With evGW0@r2SCAN, we obtain for Ag2MgGeSe2Te2 (space group C2, monoclinic) a calculated Eg^dir of 1.028 eV.

With GW (G0W0@PBE), we obtain for LiZnAs (space group F-43m, cubic) (keeping the LiZnP lattice) a calculated Eg^dir of 2.158 eV. When unstrained LiZnAs (F-43m) is measured, the band gap is 1.51 eV (300 K, optical absorption edge).

Calculations on LaInO3 (space group P63/mmc, hexagonal) (ε_[11-20] = -3%, uniaxial) with vdW-DF3-opt1 yield a calculated Eg^dir of 2.403 eV.

Calculations on AuLiCuPSe4 (space group I-4) (+1.5% uniaxial strain along [001]) with SCAN0 yield a calculated Eg^dir of 2.427 eV, an energy relative to the unstrained structure of 0.383 meV/atom and a uniaxial stress (tension positive) of 0.468 GPa.

Calculations on antiperovskite Li3OI with r2SCAN meta-GGA yield a calculated Eg^dir of 4.649 eV.

Calculations on KNa2BiBr6 (space group R3, rhombohedral) with DFT (PBEsol) yield a calculated Eg^dir of 3.661 eV.

With HSE06 hybrid DFT, we obtain for Cu2ZnCdV2O8 (space group C2/m) a calculated Eg^dir of 2.450 eV.

Calculations on KIrSe2 (space group R3m, rhombohedral) with WC yield a calculated Eg^dir of 0.975 eV.

With DFT (PBEsol), we obtain for InGa2P3 (space group I-4m2) (+2.4% biaxial strain in the (001) plane, other dimensions held) a calculated Eg^dir of 0.880 eV.

Calculations on SOD-MgO with evGW0@r2SCAN yield a calculated Eg^dir of 5.621 eV. In experiments on MgO (rock salt, Fm-3m), the band gap is 7.83 eV.

Calculations on pyrite-type SnO2 (space group Pa-3) (+2.25% shear strain between [110] and [001]) with r2SCAN+rVV10 yield a calculated Eg^dir of 1.732 eV. In experiments on unstrained SnO2 (P42/mnm), the band gap is 3.6 eV (bulk).

With DD-PBE0, we obtain for SrWO4 (space group I41/a, tetragonal) (keeping the BaWO4 lattice) a calculated Eg^dir of 7.591 eV.

Calculations on KBiSn2O6 (space group P4mm, tetragonal) with HSE06 hybrid DFT yield a calculated Eg^dir of 3.530 eV.

Calculations on CaZn3SeTe3 (space group R3m) (-1.6% biaxial strain in the (0001) plane) with HSE06 hybrid DFT yield a calculated Eg^dir of 2.267 eV.

Calculations on chalcostibite CuSbS2 (space group Pnma, orthorhombic) (+2.4% biaxial (100) strain at constant perpendicular cell length) with BEEF-vdW yield a calculated Eg^dir of 0.633 eV. In experiments on unstrained CuSbS2 (orthorhombic chalcostibite, Pnma), the smallest direct gap is 1.41 eV (powder, UV-VIS-NIR diffuse reflectance).

Calculations on Mg2ZnS3 (space group Cc, monoclinic) with SCAN0 yield a calculated Eg^dir of 5.106 eV.

With DFT (PBEsol), we obtain for SrMgO2 (space group P4/nmm) (on the lattice of BaMgO2) a calculated Eg^dir of 2.795 eV.

Calculations on ordered MgSe0.25Te0.75 (space group I-42m, tetragonal) with r2SCAN+D4 yield a calculated Eg^dir of 2.875 eV.

Calculations on CsZn4P2As (space group P4/mmm, tetragonal) with DFT-LDA (remark: doubtful: the gap is so narrow that the bands may be crossed or inverted) yield a calculated Eg^dir of 0.045 eV.

With DFT (PBEsol), we obtain for Na4ZnSb2 (space group R-3m) a calculated Eg^dir of 0.885 eV.

Calculations on Cd4SSeTe2 (space group R3m, rhombohedral) with HSE06 hybrid DFT yield a calculated Eg^dir of 0.914 eV.

Calculations on Li5H4F (space group C2/m) with DFT (PBEsol) yield a calculated Eg^dir of 4.002 eV.

Calculations on HBr phase III with rVV10 yield a calculated Eg^dir of 4.172 eV.

With LDA (VWN), we obtain for wurtzite AlN (space group P63mc, hexagonal) (ε_[0001] = -1%, uniaxial) a calculated Eg^dir of 4.262 eV. Experiment gives unstrained AlN (wurtzite, P63mc) a band gap of 6.2 eV (300 K, direct).

Calculations on In2Sb2S3Se3 (space group R3m, rhombohedral) with r2SCAN meta-GGA yield a calculated Eg^dir of 1.218 eV.

Calculations on Rb2NiF6 (space group Fm-3m) with DD-RSH-CAM yield a calculated Eg^dir of 8.561 eV.

Calculations on Rb2SrOsO6 (space group Fm-3m) with DD-RSH-CAM yield a calculated Eg^dir of 2.886 eV.

Calculations on ordered Mg0.6Zn0.4O (space group Immm, orthorhombic) with RS-DDH yield a calculated Eg^dir of 5.685 eV.

Calculations on AlB3N4 (space group P-43m, cubic) (ε_[110] = -1.5%, uniaxial) with DFT (PBEsol) yield a calculated Eg^dir of 3.272 eV.

Calculations on ZnMoN2 (space group P63/mmc, hexagonal) (biaxially strained by +1% in the (0001) plane) with HSE12 yield a calculated Eg^dir of 2.640 eV.

With DFT (PBEsol), we obtain for Li2HgSe2 (space group I4/mmm, tetragonal) a calculated Eg^dir of 0.583 eV.

Calculations on TaGaSeCl4 (space group C2, monoclinic) with r2SCAN+rVV10 yield a calculated Eg^dir of 2.123 eV.